Computed values

According to DFT (PBEsol), H substituting for C in CSi7 (R3m) (1 in 4) (remark: doubtful: the average over energy may be far from the value at the Fermi level itself, and can even change the other way) has a density of states within about 0.4 eV of the Fermi energy of 0.083 states/eV per atom.
In experiments on AlN (F-43m), the band gap is 5.34 eV (zinc blende, indirect). According to DFT (r2SCAN), 3C-AlN has a calculated maximum bandgap in the neighbourhood of the Fermi energy of 3.908 eV and a calculated E_gap (HOMO-LUMO) of 3.908 eV.
At the DFT (PBEsol) level, O1 S1 Sn1 (Pna2_1, no. 33) (remark: doubtful: it includes the strain energy of another functional's geometry) shows an enthalpy of formation of -0.83 eV/atom.
Experimentally, the (110) surface of GaP (F-43m) has a surface energy of 1.9 J/m² (zinc-blende, (110) face). According to PET-OMat-S (machine-learned potential), 3C-GaP(110) surface (d_slab = 3.8 Å) has a surface energy per unit area of 0.58 J m-2.
According to DFT (r2SCAN), the point defect Cd_Ga in Cu2 Ga1 Sr1 (R-3m, no. 166) (12.5% Cd doping) has a density of states within about 0.4 eV of the Fermi energy of 0.419 states/eV per atom.
At the DFT (PBEsol) level, Cr1 N5 Zr4 (Immm, no. 71) shows an enthalpy of formation of -1.61 eV/atom.
In experiments on MoGe2 (Pnma), the volume is 15.65 Å³/atom (diffraction). According to PET-OMAD-S (machine-learned potential), β-MoGe2 (I4/mmm, no. 139) has a cell volume per atom of 14.8 Å^3/atom.
According to DFT (PBEsol), Ga1 Li2 (Cmcm, no. 63) has a density of states within about 0.2 eV of the Fermi energy of 0.237 states/eV per atom.
According to AM05, Hf2 O8 Si1 Zr1 (Pmmm, no. 47) has a cell volume per atom of 11.5 Å^3/atom.
At the DFT (PBEsol) level, Mg1 O2 Zn1(11-20) surface (P3m1, no. 156) (d_slab = 8.2 Å) shows a mean distance to the closest neighbouring atom of 1.925 Å, a film thickness measured between the outermost atomic centers of 6.578 Å and a separation of the closest pair of atoms of 1.868 Å.
Experimentally, HfSi (Pnma) has a volume of 16.97 Å³/atom (diffraction). According to DFT (PBEsol), FeB-type HfSi has a cell volume per atom of 16.8 Å^3/atom.
At the MACE-MPA-0 (machine-learned potential) level, the point defect Si_i⁰ in Ge1 Si4 (C2, no. 5) (supercell of 30 atoms, under germanium-rich conditions) shows a formation energy E_f of 2.78 eV.
At the DFT (PBE) level, Cu3 Zn2(001) surface (Immm, no. 71) (d_slab = 20.0 Å) shows a work function Φ of 4.40 eV.
According to rSCAN, a sheet of TaS2 has a work function Φ of 5.19 eV.
At the hybrid DFT (HSE06) level, N3 Sc2 Y1(010) surface (Immm, no. 71) (d_slab = 7.0 Å) shows a calculated bandgap energy of 1.25 eV.
According to DFT (PBEsol), Ge1 O4 Si1 (C2, no. 5) has a calculated maximum bandgap in the neighbourhood of the Fermi energy of 3.985 eV and a calculated E_gap (HOMO-LUMO) of 3.985 eV.
Experimentally, bulk Sb2 Se1 Te2 (alloy, R-3m) has a band gap of 0.42 eV (98 K, FTIR). At the hybrid DFT (HSE06) level, a sheet of Sb2 Se1 Te2 (R3m, no. 160) (2L) shows a calculated minimum direct energy gap of 0.662 eV.
At the DFT (LDA) level, the (11-20) surface of AlGaO3 (R3c) (4.9 Å film) shows an electron affinity χ of 4.98 eV.
At the DFT (PBE) level, the point defect Vac_Ti⁰ in S4 Sn1 Ti1 (I-4, no. 82) (30-atom host supercell) shows a calculated maximum bandgap in the neighbourhood of the Fermi energy of 1.022 eV and a calculated E_gap (HOMO-LUMO) of 1.022 eV.
At the DFT (r2SCAN) level, Zr2AlN MAX phase(10-10) surface (d_slab = 8.5 Å) shows a work function Φ of 3.96 eV.
When BaTiO3 (Pm-3m) is measured, the volume is 13.14 Å³/atom (298 K, diffraction). According to DFT (LDA), cubic BaTiO3 (Pm-3m) has a cell volume per atom of 12.2 Å^3/atom.
According to DFT (PBE), La5 Sb3 (P6_3/mcm, no. 193) has a density of states within about 0.4 eV of the Fermi energy of 1.041 states/eV per atom.
At the DFT (PBE) level, the point defect Li_i⁰ in Ge1 Si5 (P3m1, no. 156) (24-atom host supercell) shows a greatest distance moved by any host atom of 0.091 Å.
According to DFT (PBE), Ag3 S2 Ta1 Te2 (Cmm2, no. 35) has a conduction-band effective mass of 1.02 m0.
At the DFT (r2SCAN) level, the point defect Tl_K in perovskite KNiF3 (substituted fraction x = 1/6) shows a total spin magnetic moment of the cell of 0.000 Bohr magnetons and a highest spin moment of any atom of 1.706 Bohr magnetons.
According to DFT (r2SCAN), N3 Nb2 Ta1(010) surface (Amm2, no. 38) (d_slab = 4.4 Å) has a surface energy per unit area of 3.33 J m-2.
At the DFT (PBEsol) level, the point defect N_O (next to 1 W) in Mo1 O6 W1 (P4mm, no. 99) (4.17% N doping) (remark: doubtful: the moment doesn't fit the electron count, so bands are partly filled on this k-mesh) shows a total spin magnetic moment of the cell of 1.219 Bohr magnetons and a highest spin moment of any atom of 0.717 Bohr magnetons.
According to DFT (PBEsol), the (111) surface of AuCu3-type ScIn3 (Pm-3m) (10.3 Å film) has a work function Φ of 4.15 eV.
At the rev-vdW-DF2 level, alpha-Ta2C(10-10) surface (d_slab = 13.4 Å) shows a work function Φ of 3.92 eV.
According to revPBE, the point defect Vac_In⁰ (next to 6 Au, 1 Hf, 2 In and 3 Zr) in Au6 Hf1 In6 Zr3 (Fmm2, no. 42) (supercell size: 32 atoms, reference: pure elements) (remark: doubtful: it includes the strain energy of another functional's geometry) has a formation energy E_f of 1.58 eV.
According to DFT (PBEsol), the point defect C_N (next to 4 Ga) in Al1 Ga4 N5 (I-4, no. 82) (substituted fraction x = 1/15) has a ΔE_sub of 3.85 eV.
At the DFT (LDA) level, the point defect In_Sn in A15 Ta3Sn (12.5% In doping) shows an a-axis lattice constant of 5.229 Å, an average distance from the dopant site to its 12 nearest neighbors of 2.929 Å and a volume change per atom of 0.036 %.